DFT results

formula & symmetry & system & functional & result & measured \\
\hline
R-Nb₂O₅ & - & uniaxial [100] strain of +2% & GGA-PBEsol & mean atomic volume 14.0 Å3/atom & unstrained Nb2O5 (C2/m): volume 14.64 Å³/atom (diffraction) \\
Ge₃Sn₃Si₂ & Cm, No. 8 & at p = 3 GPa & SCAN & density of states at the Fermi level 0.017 states/eV per atom & - \\